Calculated properties

formula  symmetry  system  method  remark  result  lab value
monoclinic Pb3SnO4  No. 6  -  rev-vdW-DF2  -  a-axis lattice constant 5.574 Å; unit-cell edge length b 4.675 Å; lattice parameter c 5.914 Å; mass density 8.701 g/cm³; mean distance to the closest neighbouring atom 2.217 Å; conventional-cell β 95.12 deg  -
L12 Fe3Pd  Pm-3m  at 3 GPa  AM05  -  mean density of states in a window of roughly ±0.2 eV centred on E_F 1.067 states/eV per atom; average Fermi velocity 2.968 10⁵ m/s; spin polarization P close to the Fermi level -68.18 %; largest atomic spin magnetic moment 2.642 μB  -
wurtzite SiGe  P63mc  -0.75% uniaxial strain along [1-100]  DFT-PBEsol  -  wavenumber of the lowest-lying optical phonon at the Brillouin zone centre (negative if imaginary) 67.61 cm^-1  -
Ge2SSe3  -  2D sheet, fixed Sn2SSe3 cell  DFT-PBEsol  doubtful  ionization energy 6.32 eV  -
rhombohedral K4Cl3Br  No. 166  -  RPBE+D3  -  hole eff. mass (directional harmonic avg.) 2.295 m0  -
hexagonal Hf2S  No. 194  pressurized to 8 GPa  DFT-PBE  -  volume change -5.265 %  -
ZrSiC2  P63mc  +2.4% biaxial strain in the (0001) plane  HSEsol  -  calculated energy gap 1.63 eV  -
GeSb2SeTe3  -  2D sheet  PBE0@PBE  -  calculated minimum direct band gap 1.268 eV  -
orthorhombic Hg2ZnTe3  No. 44  -0.75% equibiaxial strain in (010)  Stillinger-Weber (force field)  -  wavenumber of the lowest-lying optical phonon at the Brillouin zone centre (negative if imaginary) 46.21 cm^-1  -
orthorhombic Zr3HfO8  No. 25  +1% strain applied along the [001] axis  RPBE  -  calculated minimum direct band gap 4.259 eV  -
tetragonal CoNi2Al3  No. 123  -1% equibiaxial strain in (001)  DFT (LDA)  -  V/N 11.2 A^3/atom  -
ZrTe2  -  2D sheet  DFT-PBE  -  a-axis lattice constant 3.958 Å; mean distance to the closest neighbouring atom 2.911 Å; separation of the outermost nuclei along the surface normal 3.607 Å; minimum first-shell coordination distance d_min of Te 2.911 Å; distance from Te to its farthest first-shell neighbor 2.911 Å  -
tetragonal Sr2NiTeO6  No. 87  -  MS2  not the ground state  largest atomic spin magnetic moment 1.684 μB  -
tetragonal TiWO5  No. 107  -  DFT-PBE  -  V/N 17.8 A^3/atom  -
hexagonal InScSe3  No. 194  -  B3LYP  -  calculated minimum direct band gap 1.348 eV  -
cubic InN  -  ε_biax = -2.4% in the (001) plane, all other strains zero  GFN1-xTB (tight binding)  without LO-TO splitting  highest-frequency Γ mode without LO–TO splitting 450 cm^-1  InN (F-43m): highest zone-centre phonon = 457 cm⁻¹ (film, Raman scattering)
alpha-Fe  -  starting from orthorhombic Fmmm  DFT-PBE  -  elastic stiffness coefficient c12 152.2 GPa; elastic stiffness coefficient c44 96.46 GPa; largest atomic spin magnetic moment 2.162 μB; structural energy difference ΔE relative to the bcc phase 1.33 meV/atom  C12 = 146 GPa (single crystal, derived from measured Young's and shear moduli), C44 = 116 GPa (bcc, 250 K), ordered moment = 2.2 μB (for Fe, neutron scattering)
PtCuAl  F-43m  -  DFT-r2SCAN  -  mean density of states in a window of roughly ±0.2 eV centred on E_F 0.347 states/eV per atom; average Fermi velocity 8.941 10⁵ m/s  -
cubic Cu2Se  Fm-3m  -  PW91  -  bulk modulus K 94 GPa  -
hexagonal BaAlSi  No. 187  -1% equibiaxial strain in (0001)  AM05  -  V/N 26.6 A^3/atom  -
tetragonal TiGe  No. 129  -  PET-OMat-S (machine-learned potential)  -  formation energy per atom -0.42 eV atom⁻¹  -
orthorhombic InGaSeTe  No. 69  +2.25% equibiaxial strain in (001)  DFT-r2SCAN  -  a-axis lattice constant 6.733 Å; unit-cell edge length b 12.02 Å; lattice parameter c 11.70 Å; mass density 5.485 g/cm³; mean distance to the closest neighbouring atom 2.729 Å; minimum first-shell coordination distance d_min of Ga 2.443 Å  -
rhombohedral ScGaO3  No. 161  -  DFT-HSE06  -  calculated minimum direct band gap 5.705 eV  -
tetragonal Hf3MoC2N2  No. 99  -  MACE-MPA-0 (machine-learned potential)  -  formation energy per atom -1.09 eV atom⁻¹  -
tetragonal WSeO6  No. 99  -  SevenNet-l3i5 (machine-learned potential)  -  θ_D from elastic constants 427.1 K  -
Cu5AgSn2  Pmm2  -  DFT-r2SCAN  -  density of states at the Fermi level 0.243 states/eV per atom  -
diamond-cubic Si  -  pressurized to 8 GPa  GFN1-xTB (tight binding)  -  bulk modulus K 129 GPa  Si (diamond, Fd-3m) at ambient pressure: bulk modulus = 97.9 GPa (isothermal)
cubic Y2CdSe4  No. 227  pressurized to 1 GPa  DFT (LDA)  -  effective mass of electrons 0.13 m0  -
Ta4S3Se5  Pm  -1% biaxial strain in the (001) plane  optB88-vdW  doubtful  mean density of states in a window of roughly ±0.4 eV centred on E_F 0.630 states/eV per atom  -
tetragonal GaZn  No. 123  -  DFT-r2SCAN  -  wavenumber of the lowest-lying optical phonon at the Brillouin zone centre (negative if imaginary) 88.90 cm^-1  -
beta′-CuZn  -  pressurized to 7.5 GPa  DFT-PBE  -  mean density of states in a window of roughly ±0.2 eV centred on E_F 0.244 states/eV per atom; average Fermi velocity 13.53 10⁵ m/s; ħω_p (directional average) 9.753 eV; orientation-averaged ρλ product 7.046 10⁻¹⁶ Ω m²  -
cubic LiRhIn2  No. 225  -  DFT-PBEsol  -  bulk modulus K 105 GPa  -